Simulation summary

When Ba₃ZnP₂Te in P4/mmm is calculated with revTPSS (remark: doubtful: the gap is so narrow that the bands may be inverted), the average electron effective mass is 0.34 m₀. When FeCoNi in I4mm ((100)-plane biaxial strain: -2%) is calculated with DFT (PBE), the density of states within about 0.2 eV of the Fermi energy is 1.072 states/eV per atom, the average Fermi velocity is 2.710 10⁵ m/s, the spin polarization near E_F is -67.71 %, the largest atomic spin magnetic moment is 2.569 μB, the E_strain is 8.704 meV per atom and the mean in-plane normal stress in the tension-positive convention is -6.644 GPa. We ran DFT (PBEsol) on a sheet of CrMoO6 (-1% biaxial strain in its plane) (remark: doubtful) and found that its E_vac − E_VBM is 8.55 eV. When a two-dimensional crystal of WSSe is calculated with hybrid DFT (HSE06) (remark: doubtful), the E_vac − E_VBM is 6.18 eV. When Sc5AlN6 in C2/m is calculated with DFT (PBEsol), the incompressibility is 217 GPa. We ran DFT (PBEsol) on MgCo₆Ga₆ in P6/mmm and found that its mean atomic volume is 12.8 A^3/atom. When W₂IrNi in Pmmm is calculated with revTPSS (remark: doubtful: it includes the strain energy of another functional's geometry), the E_form is -0.09 eV/atom. When Bi₂RuAlO₆ in Fm-3m is calculated with DFT (r2SCAN), the density of states within about 0.2 eV of the Fermi energy is 0.319 states/eV per atom and the spin polarization near E_F is -87.09 %. We ran DFT (PBEsol) on LiAuRe2O8 in I-4 and found that its mean atomic volume is 13.1 A^3/atom. We ran DFT (PBE) on La₂FeNiIn in Pbam and found that its total magnetic moment per atom is 0.00 μ_B/atom. We ran GW (G0W0@PBEsol) on orthorhombic barium iodide in Pnma and found that its computed E_g is 5.08 eV. When Ca₄SnPbO₈ in P2/m is calculated with mBJ, the average electron effective mass is 0.74 m₀. When Mn₃Fe₉Co₄ in Pmmm (uniaxial [001] strain of -1.5%) is calculated with DFT (PBE), the density of states within about 0.4 eV of the Fermi energy is 0.985 states/eV per atom, the spin polarization near E_F is 14.73 %, the largest atomic spin magnetic moment is 2.435 μB, the E_strain is 1.290 meV per atom and the uniaxial stress (tension positive) is -2.500 GPa. When GaAlPSb in P3m1 is calculated with PBE+D3 (remark: doubtful: the gap is so narrow that the bands may be inverted), the orientationally averaged effective hole mass (harmonic average) is 0.157 m₀. When Pb₂ZrHfO₆ in R3m (uniaxial [0001] strain of +0.8%) is calculated with HSE06@PBE, the computed E_g is 4.12 eV. When h-boron nitride (ε = -3% along [1-100], all other strain components zero) is calculated with HSE06@PBE (remark: doubtful: the cell may not be fully relaxed), the computed direct band gap is 4.973 eV. In experiments on BN (hexagonal (layered), P63/mmc), the smallest direct gap is 6.42 eV (film, 300 K, photocurrent excitation spectroscopy).